{"formula": "InGa2AlAs4", "sg": "I-42m", "xc": "PBEsol", "Voigt–Reuss–Hill shear modulus [GPa]": 37.06, "E_Hill [GPa]": 93.64, "elastic stiffness coefficient c11 [GPa]": 98.90, "elastic stiffness coefficient c12 [GPa]": 48.82, "elastic stiffness coefficient c13 [GPa]": 49.20}
{"formula": "cubic Mg2Si", "case": "uniaxial strain ε = -2.25% along [110]", "xc": "PBEsol", "Voigt–Reuss–Hill shear modulus [GPa]": 45.17, "E_Hill [GPa]": 108.2, "total energy per atom referenced to zero strain [meV atom⁻¹]": 3.858, "uniaxial stress (tension positive) [GPa]": -2.521, "isotropic Poisson ratio (VRH)": 0.197, "polycrystalline longitudinal sound velocity [km s⁻¹]": 7.652, "experimental value": "unstrained Mg2Si (Fm-3m): shear modulus = 47.6 GPa (Voigt average from measured stiffnesses), Poisson's ratio = 0.18; unstrained Mg2Si (antifluorite, Fm-3m): Young's modulus = 120 GPa"}
{"formula": "alpha-GeTe", "sg": "R3m", "case": "+2% biaxial strain in the (0001) plane", "xc": "PBEsol", "Voigt–Reuss–Hill shear modulus [GPa]": 22.76, "E_Hill [GPa]": 57.40, "elastic stiffness coefficient c11 [GPa]": 95.87, "elastic stiffness coefficient c12 [GPa]": 14.72, "elastic stiffness coefficient c13 [GPa]": 23.50, "experimental value": "unstrained GeTe (R3m): shear modulus = 20 GPa (resonant ultrasound spectroscopy at room temperature); unstrained GeTe (rhombohedral, R3m): Young's modulus = 58.5 GPa (ceramic, 300 K, derived from ultrasonic sound velocities)"}
{"formula": "CdS2Zn", "sg": "P-4m2, #115", "xc": "PET-OMAD-S (machine-learned potential)", "Voigt–Reuss–Hill shear modulus [GPa]": 24.38, "E_Hill [GPa]": 65.27, "maximum zone-centre vibrational frequency of the computational cell [cm⁻¹]": 303.7, "energy relative to the composition-weighted average of ZnS and CdS in their F-43m forms [meV atom⁻¹]": 15.04, "isotropic Poisson ratio (VRH)": 0.338, "polycrystalline longitudinal sound velocity [km s⁻¹]": 4.659}
{"formula": "hcp Y", "sg": "P63/mmc", "xc": "PET-OMat-S (machine-learned potential)", "Voigt–Reuss–Hill shear modulus [GPa]": 18.45, "E_Hill [GPa]": 47.04, "elastic stiffness coefficient c11 [GPa]": 58.27, "elastic stiffness coefficient c12 [GPa]": 20.98, "elastic stiffness coefficient c13 [GPa]": 22.96, "elastic stiffness coefficient c33 [GPa]": 63.25, "experimental value": "shear modulus = 25.6 GPa (hexagonal), Young's modulus = 66.1 GPa, C11 = 77.9 GPa (hcp, single crystal, 300 K), C12 = 28.5 GPa (hexagonal, single crystal, 298 K, adiabatic), C13 = 21 GPa (hcp, single crystal, 300 K), C33 = 76.9 GPa (hcp, single crystal, 300 K)"}
{"formula": "Cd2HgSe3", "sg": "I-4m2, #119", "xc": "PET-OMAD-S (machine-learned potential)", "Voigt–Reuss–Hill shear modulus [GPa]": 14.46, "E_Hill [GPa]": 39.62, "elastic stiffness coefficient c11 [GPa]": 75.25, "elastic stiffness coefficient c12 [GPa]": 32.25, "elastic stiffness coefficient c13 [GPa]": 45.59, "elastic stiffness coefficient c33 [GPa]": 60.84}
{"formula": "BeMgTe3Zn", "sg": "P3m1, #156", "xc": "PET-OMAD-S (machine-learned potential)", "Voigt–Reuss–Hill shear modulus [GPa]": 19.86, "E_Hill [GPa]": 52.00, "elastic stiffness coefficient c11 [GPa]": 75.00, "elastic stiffness coefficient c12 [GPa]": 30.22, "elastic stiffness coefficient c13 [GPa]": 27.17, "elastic stiffness coefficient c33 [GPa]": 90.39}
{"formula": "Al3CuNi", "sg": "P3m1, #156", "xc": "EAM (force field)", "Voigt–Reuss–Hill shear modulus [GPa]": 10.75, "E_Hill [GPa]": 30.99, "elastic stiffness coefficient c11 [GPa]": 104.9, "elastic stiffness coefficient c12 [GPa]": 98.54, "elastic stiffness coefficient c13 [GPa]": 64.29, "elastic stiffness coefficient c33 [GPa]": 125.6}
{"formula": "CCaN2", "sg": "R-3m, #166", "xc": "PET-OMAD-S (machine-learned potential)", "Voigt–Reuss–Hill shear modulus [GPa]": 15.74, "E_Hill [GPa]": 43.98, "elastic stiffness coefficient c11 [GPa]": 98.01, "elastic stiffness coefficient c12 [GPa]": 37.20, "elastic stiffness coefficient c13 [GPa]": 52.30, "elastic stiffness coefficient c33 [GPa]": 203.0}
{"formula": "InSc2N3", "sg": "P3m1", "xc": "PBEsol", "Voigt–Reuss–Hill shear modulus [GPa]": 45.86, "E_Hill [GPa]": 124.4, "elastic stiffness coefficient c11 [GPa]": 228.9, "elastic stiffness coefficient c12 [GPa]": 115.4, "elastic stiffness coefficient c13 [GPa]": 94.80}
{"formula": "Mo2Ta", "sg": "I4/mmm, #139", "xc": "PET-OMAD-S (machine-learned potential)", "Voigt–Reuss–Hill shear modulus [GPa]": 83.68, "E_Hill [GPa]": 224.4, "elastic stiffness coefficient c11 [GPa]": 388.1, "elastic stiffness coefficient c12 [GPa]": 158.6, "elastic stiffness coefficient c13 [GPa]": 162.4, "elastic stiffness coefficient c33 [GPa]": 369.8}
{"formula": "ScGaAlN3", "sg": "P3m1", "xc": "PET-OMAD-S (machine-learned potential)", "Voigt–Reuss–Hill shear modulus [GPa]": 140.8, "E_Hill [GPa]": 349.5, "elastic stiffness coefficient c11 [GPa]": 453.4, "elastic stiffness coefficient c12 [GPa]": 130.7, "elastic stiffness coefficient c13 [GPa]": 91.23, "elastic stiffness coefficient c33 [GPa]": 489.4}